When ThCl4 (I41/amd) is measured, the volume is 26.88 Å³/atom (diffraction). α-thorium chloride was studied in r²SCAN+rVV10, where its volume equals 26.4 Å³/atom.